DFT results

Formula & Symmetry & Case & Method & Result & expt. \\
\hline
Mg$_{3}$Zn$_{5}$O$_{8}$ & P3m1, #156 & Ga$_{Zn}$ (site 5 of 5), 1 in every 15 substituted & SevenNet-l3i5 (machine-learned potential) & substitution energy E$_{sub}$ -0.31 eV & - \\
Sb$_{4}$S$_{3}$Se$_{3}$ & Pmc2$_{1}$, #26 & Te$_{Se}$ (5-fold site), 1 in every 12 substituted & PBE+D3(BJ) & substitution energy E$_{sub}$ 0.45 eV & - \\
LiFeP & P4/nmm, #129 & neutral Va$_{Li}$, 24-atom cell, chemical potentials of the pure elements & PET-OMat-S (machine-learned potential) & E$_{f}$ 1.45 eV & - \\
rosiaite-type SrSb$_{2}$O$_{6}$ & - & neutral Sb$_{i}$, cell size N$_{atoms}$ = 27 & GGA-PBE & calculated largest energy gap near the Fermi level 1.546 eV; calculated HOMO-LUMO gap 0.000 eV & undoped SrSb2O6 (P-31m): band gap = 5.0 eV (powder, optical) \\